Calculated properties

BaCu2AlS4 [I-42m] by PBEsol -> DOS within ~0.2 eV of EF 0.458 states/eV per atom, GH 22.81 GPa, VRH Young's modulus 61.49 GPa, Poisson's ratio (Hill) 0.348, isotropic aggregate VP 4.767 km s⁻¹, polycrystalline transverse sound velocity 2.302 km s⁻¹
InGa2AlAs4 [P3m1, trigonal] by r2SCAN+D3(BJ) -> V/N 23.8 Å3/atom
MoRu3Si4 [R3, rhombohedral] by HISS (remark: without LO-TO splitting) -> maximum zone-center phonon frequency (no LO-TO splitting) 462 cm^-1
In2Ga2AsSb3 [Pmm2, orthorhombic] by SG4 -> enthalpy of formation -0.05 eV/atom
Zr2CSi [P63/mmc, hexagonal] by HSE12 -> V/N 16.0 Å3/atom
Sr2Sn [Fm-3m, cubic] by r2SCAN -> lowest optical phonon frequency at Γ (imaginary shown as negative) 110.0 cm^-1, mean phonon thermal conductivity κph at a temperature of 300 K 3.772 W m-1 K-1, mean phonon thermal conductivity κph at room temperature, excluding phonon-isotope scattering 3.852 W m-1 K-1
zinc sulfide (ZnS) [P42/mnm, tetragonal] by HISS -> calculated band gap Eg 4.05 eV; vs experiment: ZnS (phase not stated): band gap 3.8 eV (direct)
Sc2N [R-3m, rhombohedral] by rVV10 -> bulk modulus K 102 GPa
Ba2Cd2O2SeTe [P3m1, trigonal] by optB88-vdW (remark: doubtful: it includes the strain energy of another functional's geometry) -> enthalpy of formation -1.76 eV/atom
CsZn2BO3Cl2 [R32, rhombohedral] by TASK -> calculated band gap Eg 6.02 eV
TiPt3S6Se2 [P3m1, trigonal] by rVV10 -> calculated band gap Eg 0.00 eV
TiMoPt6 [P4/mmm] by PBEsol+SOC -> net spin moment 0.21 Bohr magnetons per atom
Pt4Ni [C2/m] by HSE06 (remark: doubtful: the cell isn't fully relaxed) -> V/N 14.6 Å3/atom
Ba3CaS4 [P4/mmm, tetragonal] by r2SCAN -> average electron effective mass 0.46 mₑ
BiSbSTeSe [Cm] by LDA (remark: doubtful: it includes the strain energy of another functional's geometry) -> mixing enthalpy with respect to Cm BiSbSTe2 and Cm BiSbSSe2 -8.738 meV per atom
Be2Zn4S2Te3Se [C2, monoclinic] by PBEsol -> εs 10.6
Pb4SnSe2Te3 [R3m, rhombohedral] by PBEsol -> lowest optical phonon frequency at Γ (imaginary shown as negative) 32.20 cm^-1
LiAg3O2 [Amm2, orthorhombic] by r2SCAN -> Ag–neighbour distance averaged over the 3 closest atoms 2.304 Å
rhombohedral antimony telluride [R-3m, rhombohedral], -0.8% uniaxial strain parallel to [1-100] by rVV10 -> strain-induced change in total energy 0.327 meV per atom, uniaxial tensile stress (negative in compression) -0.381 GPa
Y2Si3N6 [C2/m, monoclinic] by PBEsol -> V/N 12.4 Å3/atom
molybdenum dinitride (MoN2) [P63/mmc, hexagonal], +2.4% uniaxial strain parallel to [1-100] by optB86b-vdW -> strain-induced change in total energy 7.097 meV per atom, uniaxial tensile stress (negative in compression) 10.31 GPa
Mg2CdSc6In3 [C2/m, monoclinic], biaxially strained by +2.4% in the (100) plane by r2SCAN -> DOS within ~0.4 eV of EF 0.817 states/eV per atom, strain-induced change in total energy 7.549 meV per atom, mean in-plane normal stress in the tension-positive convention 1.708 GPa
hafnium(IV) nitride (Hf3N4) [C2/m, monoclinic] by r2SCAN -> calculated direct gap Eg,dir 1.363 eV; vs experiment: Hf3N4 (I-43d): band gap 2.05 eV (soft X-ray absorption and emission spectroscopy)
InGa3P3Sb [Pm, monoclinic] by PBEsol -> calculated band gap Eg 0.00 eV